First-principles data

According to DFT-HSE06, ScGaNb2O8 (P-1) (biaxially strained by +1.5% in the (010) plane) has a calculated band gap of 4.7 eV. At the optPBE-vdW level, FeV2S6 (C2/m) (+2% uniaxial strain parallel to [010]) shows a density of states within about 0.2 eV of the Fermi level of 0.401 states/eV per atom. According to PET-MAD-S 1.6 (machine-learned potential), Ga5N4As (R3m) has an elastic constant C44 of 69.01 GPa, a Poisson's ratio (Hill average) of 0.289, a Vickers hardness (empirical estimate) of 10.86 GPa, a longitudinal speed of sound in a polycrystal of 6.327 km/s, a transverse speed of sound in a polycrystal of 3.448 km/s and an elastic Debye temperature of 484.9 K. According to DFT-PBEsol, EuCo2Sb2 (I4/mmm) has a calculated band gap of 0.0 eV. According to vdW-DF2, FePt4Ni4 (I4/mmm) (-0.8% uniaxial strain parallel to [100]) has a calculated band gap of 0.0 eV. At the DFT-r2SCAN level, Rb3CoH6 (Fm-3m) (+1.2% biaxial strain in the (111) plane) shows an onset of strong absorption (10 per μm) of 4.364 eV, a reflectance at 589 nm of 10.08 %, a refractive index at 589 nm of 1.930, an extinction coefficient at 589 nm of 0.000, a refractive index at 193 nm of 1.353 and an extinction coefficient at 193 nm of 0.808. According to revM11, MgZn2Cl6 (C2/m) has a calculated smallest direct gap of 11.54 eV. According to PET-OMat-S+D3(BJ) (machine-learned potential), TlGeBiI6 (P312) has a volume of 42 Å³ per atom. Experiment gives MgGeO3 (Pbca) at ambient pressure an optical gap of 5.68 eV (polycrystal, 295 K, diffuse reflectance). According to DFT-HSE06, post-perovskite magnesium metagermanate (Cmcm) (8 GPa) has a calculated band gap of 5.2 eV. According to DFT-PBEsol, CrAl (Fd-3m) (+3% biaxial strain in (110), no Poisson relaxation) has a mean in-plane stress, positive in tension of 8.219 GPa. According to HSE06+D3, C4H4O2 (P2_1) (2 GPa) has a calculated smallest direct gap of 4.858 eV. At the DD-r2SCANH level, silicon tetrahydride (C2/c) shows a calculated smallest direct gap of 10.32 eV and a median energy of the optical transitions of 12.55 eV. According to WC, lanthanum yttriate (R-3) (6 GPa) has a volume of 15 Å³ per atom. At the r2SCAN+rVV10 level, Ti4SnC2Se (P-6m2) (remark: doubtful: it includes the strain energy of another functional's geometry) shows a formation energy of -1.1 eV per atom. According to r2SCAN+D3(BJ), HfTaSnTe6 (P3m1) (-1.5% uniaxial strain parallel to [1-100]) has a lattice constant a of 3.891 Å, a lattice constant c of 20.39 Å, a density of 7.652 g/cm³, a mean distance to the nearest neighbour of 2.860 Å, a shortest distance from Te to its first shell of neighbours of 2.823 Å and a longest distance from Te to its first shell of neighbours of 2.905 Å. At the DFT-r2SCAN level, NaAuSe2 (C2/m) shows a density of states within about 0.2 eV of the Fermi level of 0.088 states/eV per atom. According to MS1, Pt3In2 (P6_3/mmc) has a density of states within about 0.4 eV of the Fermi level of 0.221 states/eV per atom. At the DFT-r2SCAN level, Sc2CoGa (P4/mmm) shows a net magnetic moment of 0.2 μB per atom. At the SOGGA11-X level, ScBiS3 (P-1) (P-1 order with 75% unlike pairs) shows a calculated band gap of 3.9 eV. At the DFT-r2SCAN level, Sc3Rh2Pt (P4/mmm) (biaxially strained by -3% in the (001) plane) shows a volume of 17 Å³ per atom. At the PET-OMat-S (machine-learned potential) level, Cu2Ag (I4/mmm) shows a formation energy of 0.1 eV per atom. According to AM05, Fe4Pt3Mn (Pmmm) has a density of states within about 0.2 eV of the Fermi level of 0.970 states/eV per atom, a spin polarisation near the Fermi level of -53.18 % and a largest spin moment on one atom of 3.322 μB. Measurements on Ba2BiTaO6 (R-3) find a band gap of 3.2 eV (film, 40 nm, optical absorption). At the DFT (LDA) level, Ba2BiTaO6 (C2/m) shows a calculated smallest direct gap of 2.439 eV. According to DFT-PBEsol, cesium bisulfide (P2_1/m) (cell parameters taken from CsHSe) has a hole mass (harmonic mean over directions) of 1.232 m_e. According to PET-MAD-S 1.6 (machine-learned potential), CsY2TlS4 (P-6m2) has a formation energy of -2.0 eV per atom. At the DFT-PBEsol level, Ca2TaIr4Si3 (P-4m2) shows a volume of 17 Å³ per atom. At the optB86b-vdW level, PtPdHgIn (Pmmm) shows a density of states within about 0.2 eV of the Fermi level of 0.450 states/eV per atom and a mean Fermi velocity of 6.608 10⁵ m/s. At the PBEsol+SOC level, W2TaS2Se2Te2 (P3m1) shows a density of states within about 0.2 eV of the Fermi level of 0.452 states/eV per atom. According to SevenNet-l3i5 (machine-learned potential), ordered W0.5Mo0.5Co4Al (P3m1) has a volume of 12 Å³ per atom. At the DFT (LDA) level, HfTaTeSSe2 (C2/m) (biaxially strained by +1.6% in the (010) plane) shows a density of states within about 0.4 eV of the Fermi level of 0.419 states/eV per atom. According to rVV10, PtV2S6 (C2/m) has a formation energy of -0.8 eV per atom. According to DFT-r2SCAN, Ti2Si (I4/mcm) (cell parameters taken from V2Si) has a density of states within about 0.2 eV of the Fermi level of 0.420 states/eV per atom.